compound & space group & case & theory & remark & result & observed \\
\hline
PtLaSbO6 & #149 & +0.8% biaxial strain in the (0001) plane & MACE-MPA-0 (machine-learned potential) & - & V/N 14.4 Å³/atom & - \\
AlPt2HfCa & #119 & - & mBEEF & - & V/N 20.3 Å³/atom & - \\
AgW7 & #12 & - & HISS & - & theoretical energy band gap 0.00 eV & - \\
Ag3SO4F & P-43m & - & HSE06 & - & V/N 14.4 Å³/atom & - \\
CsPdBr3 & C2/m & - & PET-OMat-S (machine-learned potential) & - & B_0 6 GPa & - \\
Zn4NaAs3 & #166 & - & HSE06 & doubtful & theoretical energy band gap 0.68 eV & - \\
Hg2SnTl2Te4 & #12 & - & HISS+SOC & - & CBM effective mass 0.20 m0 & - \\
Zn2KBO3Br2 & #155 & - & SevenNet-0 (machine-learned potential) & - & E_f -1.82 eV/atom & - \\
HgMgTe2 & #156 & at 4 GPa & r2SCAN & - & V/N 31.8 Å³/atom & - \\
Ni2IrGe4 & #166 & - & vdW-DF2 & doubtful: it includes the strain energy of another functional's geometry & E_f 0.10 eV/atom & - \\
Hf3Sb2 & #166 & - & r2SCAN & - & DOS within ~0.2 eV of E_F 0.712 states/eV per atom & - \\
Rh7W & #225 & - & HSE06 & - & Poisson's ratio ν_H in the Hill approximation 0.248; polycrystalline longitudinal sound velocity 6.374 km s⁻¹; transverse sound velocity v_t of the polycrystalline aggregate 3.688 km s⁻¹; Debye temperature derived from elastic moduli 509.6 K & - \\
rock-salt HfN & Fm-3m & - & vdW-DF3-opt1 & - & DOS within ~0.2 eV of E_F 0.301 states/eV per atom; mean Fermi velocity ⟨v_F⟩ 10.96 10⁵ m/s & - \\
Ag3Ga & Pm-3m & +1.6% biaxial strain in the (111) plane & r2SCAN & without LO-TO splitting & highest phonon wavenumber at q = 0 (without LO–TO splitting) 158 cm-1 & - \\
Mg3Zn5O8 & P3m1 & - & r2SCAN+rVV10 & - & V/N 11.7 Å³/atom & - \\
SrGaB2O6 & R-3 & - & MACE-MPA-0 (machine-learned potential) & - & E_f -2.44 eV/atom & - \\
ZnMgTi2Sc4N2 & #139 & - & PBEsol & - & B_0 120 GPa & - \\
Bi2LaO4Br & #123 & - & HSE06 & - & minimum optical phonon frequency ω_min at the Γ point (imaginary modes negative) 49.73 cm-1 & - \\
AlSc2N3 & #139 & at 3 GPa & PET-MAD-S 1.6+D3(BJ) (machine-learned potential) & - & minimum optical phonon frequency ω_min at the Γ point (imaginary modes negative) 153.7 cm-1 & - \\
hexagonal gallium nitride & - & +2.4% uniaxial strain along [11-20], other dimensions held & HSE06 & - & theoretical energy band gap 3.03 eV & unstrained GaN (P63mc): band gap 3.34 eV \\
AlInPSb & #25 & -3% biaxial strain in the (001) plane & LDA & - & E(ε) − E(0) 14.14 meV per atom; half-trace of the in-plane stress tensor (compression negative) -2.952 GPa & - \\
Ru4VSc3 & #123 & - & SevenNet-0 (machine-learned potential) & - & VRH shear modulus G 43.77 GPa; VRH-averaged elastic modulus E 121.7 GPa; elastic stiffness c11 244.8 GPa; elastic stiffness c12 133.3 GPa; elastic stiffness c13 163.5 GPa; elastic stiffness c33 267.1 GPa & - \\
V2K2Br5Cl & #38 & on the lattice of Rb2V2Br5Cl & HSE06 & - & theoretical energy band gap 3.25 eV & - \\
Nb2TaMo & Fm-3m & - & SevenNet-0 (machine-learned potential) & - & V/N 17.6 Å³/atom & - \\
LiSrN & P42/mmc & - & GW (G0W0@r2SCAN) & - & theoretical energy band gap 0.99 eV & - \\
Ga4PAs2Sb & #25 & - & r2SCAN & - & E_f -0.39 eV/atom & - \\
InAl3Mn2 & #69 & - & PBEsol & - & energy relative to the composition-weighted average of MnAl2 and MnIn2 in their P4/mmm forms 41.26 meV per atom; Poisson's ratio ν_H in the Hill approximation 0.220; polycrystalline longitudinal sound velocity 6.267 km s⁻¹; transverse sound velocity v_t of the polycrystalline aggregate 3.754 km s⁻¹; Debye temperature derived from elastic moduli 484.2 K & - \\
Pb5Hg2S4Se3 & #160 & - & r2SCAN & - & directionally averaged hole effective mass (harmonic mean) 0.639 m0 & - \\
CsI3 & R-3m & - & r2SCAN & - & V/N 48.7 Å³/atom & CsI3 (Pnma): volume 47.45 Å³/atom (diffraction) \\
AlHf5C2 & #187 & - & r2SCAN & - & DOS within ~0.2 eV of E_F 0.355 states/eV per atom & - \\
Al3GaIn2Sb6 & #21 & - & r2SCAN & - & a 6.295 Å; unit cell dimension b 18.88 Å; c-axis lattice parameter 6.288 Å; density ρ 4.937 g/cm³; nearest-neighbor distance averaged over all atoms 2.699 Å & - \\
RhTa5 & #123 & -1% biaxial strain in the (001) plane & PBEsol & - & V/N 16.8 Å³/atom & - \\